Calculated properties

Within r2SCAN+rVV10, orthorhombic cesium sodium platinum sulfide (CsNaPtS2) (space group Cmc2_1) is found to have a crystal density of 5.10 g/cc and an energy of cohesion of 3.85 eV atom⁻¹.
hexagonal RaCO3 (space group P6_3mc) was studied in HSE06 hybrid DFT, where its E_form equals -2.28 eV atom⁻¹.
Within r2SCAN meta-GGA, tetragonal NiSbO4 (space group I4_1md) is found to have a maximum local moment m_max of 1.01 Bohr magnetons, a μ_0M_s of 0.19 T, a magnitude of the spin polarization at the Fermi level of 100 % and an energy gain of the FM state over the most stable alternative spin configuration of 48 meV per magnetic atom.
tetragonal Na2AuBO4 (space group P4_2/m) was studied in r2SCAN meta-GGA, where its E_form equals -1.56 eV atom⁻¹.
Within r2SCAN meta-GGA, RaPd2 (space group Fd-3m) is found to have a crystal density of 10.75 g/cc, a formation energy with respect to competing phases of -40 meV atom⁻¹, an energy of cohesion of 3.73 eV atom⁻¹ and a density of states at the Fermi level of 0.23 per eV per atom.
Within HSE06 hybrid DFT, rhombohedral Pb2ZnTeO6 (space group R3) is found to have an E_form of -1.12 eV atom⁻¹.
alpha-NaFeO2 (space group R-3m) was studied in r2SCAN+U+rVV10, where its net magnetic moment μ equals 0.00 μB per atom. As measured, it has a saturation moment per atom of 1.25 μB (in a saturating field, pulsed-field magnetization to 25 T).
Within r2SCAN+U, monoclinic calcium lutetium chromium oxide (CaLuCrO4) (space group Pc) is found to have a net magnetic moment μ of 0.00 μB per atom.
monoclinic RbSrPS4 (space group P2_1) was studied in GGA-PBE, where its E_form equals -1.19 eV atom⁻¹.
Within r2SCAN meta-GGA, monoclinic potassium niobium tungsten oxide (KNbWO6) (space group P2) is found to have a theoretical Eg of 2.60 eV.
Within r2SCAN0, GaTaF6 (space group Fm-3m) is found to have a theoretical Eg of 6.61 eV.
Within HSEsol, Rb2AlS2I (space group C2/m) is found to have a volume of 34.9 Å³ per atom.